Simulation summary

BaAgAuF6 [C2], +4.5% shear strain between [001] and [010] by vdW-DF3-opt1 → computed energy band gap 0.23 eV
Ti$_{2}$SSe$_{3}$ [P$\bar{3}$m1] by PET-MAD-S 1.6 (machine-learned potential) (remark: doubtful: it includes the strain energy of another functional's geometry) → enthalpy of formation -1.36 eV/atom
Sc$_{8}$Zr$_{2}$ZnIn [I4/mmm] by PBEsol → elastic modulus C$_{33}$ 94.52 GPa, elastic modulus C$_{44}$ 59.30 GPa, Poisson's ratio (Voigt–Reuss–Hill average) 0.266, polycrystalline longitudinal sound velocity 5.108 km/s, shear sound speed (polycrystalline) 2.883 km/s, Debye temperature from elastic constants 340.0 K
Co$_{2}$PdNi$_{3}$As$_{3}$ [Amm2] by PET-OMat-S (machine-learned potential) → shear sound speed (polycrystalline) 2.235 km/s, Debye temperature from elastic constants 320.8 K
MgCdHg3S5 [R3m], -1.5% biaxial strain in the (10-10) plane by r2SCAN → mean atomic volume 24.9 Å³/atom
Sn$_{4}$BN$_{3}$ [Pm$\bar{3}$m] by PBEsol → Poisson's ratio (Voigt–Reuss–Hill average) 0.256, polycrystalline longitudinal sound velocity 5.803 km/s, shear sound speed (polycrystalline) 3.322 km/s, Debye temperature from elastic constants 458.2 K
MgSnHg$_{2}$S$_{4}$ [I$\bar{4}$2m] by PET-OMAD-S (machine-learned potential) → lowest optical phonon frequency at Γ (imaginary shown as negative) 14.33 cm^-1
LiMgPtAs [F$\bar{4}$3m], on the lattice of LiMgPtSb by HSE06 → computed energy band gap 0.00 eV
K$_{2}$CdBrCl$_{3}$ [Cm] by DD-r²SCANH → computed energy band gap 6.66 eV
Mg2HgS3 [Cc] by HSE06 → enthalpy of formation -1.13 eV/atom
Zr$_{3}$Zn$_{2}$In [P4/mmm] by HSE06 → enthalpy of formation -0.29 eV/atom
Rb$_{3}$ClBr$_{2}$ [P$\bar{3}$m1] by LDA → Debye temperature from elastic constants 162.4 K
germanium(IV) sulfide [I$\bar{4}$2d], -1.5% biaxial strain in the (001) plane by PET-OMat-S (machine-learned potential) → mean atomic volume 25.2 Å³/atom; vs expt.: unstrained GeS2 (I-42d): volume = 22.88 Å³/atom (diffraction)
FeSi2 [P4/mmm], -1.6% biaxial strain in the (001) plane by HISS → mean atomic volume 11.5 Å³/atom; vs expt.: unstrained FeSi2 (P4/mmm): volume = 12.47 Å³/atom (diffraction)
HfNb$_{5}$Pd$_{2}$ [Immm], +2% biaxial strain in the (100) plane, other dimensions held by HSE06 → density of states N(E) averaged over approximately E$_{F}$ ± 0.2 eV 0.867 states/eV per atom, energy relative to the unstrained structure 15.69 meV/atom, mean biaxial stress (tension positive) 6.784 GPa
scandium(III) selenide [R$\bar{3}$] by HSE06 → computed energy band gap 1.84 eV; vs expt.: Sc2Se3 (Fddd): band gap = 2.13 eV